| compound | symmetry | functional | E_form [eV per atom] | lab value |
|---|---|---|---|---|
| rutile-type PdF2 | P42/mnm, no. 136 | DFT-r2SCAN | -1.41 | formation enthalpy = -495 kJ/mol, or -1.71 eV per atom (at 298 K, by solution calorimetry) |
| CsSnPO4 | P-3, no. 147 | DFT-r2SCAN | -2.12 | - |
| LaMgAuSb2 | P3m1 | r2SCAN+rVV10 | -0.81 | - |
| Ca2IrH5 | I4mm | DFT-r2SCAN | -0.72 | - |
| NaH2S2O7F | P-1, no. 2 | r2SCAN+rVV10 | -1.55 | - |
| NH4P | P21/c, no. 14 | DFT-r2SCAN | -0.15 | - |
| La2CeO5 | Pbam, no. 55 | DFT-r2SCAN | -3.67 | - |
| ε-Lu2S3 | - | r2SCAN+rVV10 | -2.32 | - |
| LiFe2VS4 | P-42m | r2SCAN+rVV10 | -0.90 | - |
| Li2Ni3CuSi2 | P-4m2, no. 115 | DFT-r2SCAN | -0.40 | - |
| K3Cr4F12 | P2/c, no. 13 | r2SCAN+U+rVV10 | -2.92 | - |
| Y2Pd4P3 | I-4m2, no. 119 | DFT-r2SCAN | -1.12 | - |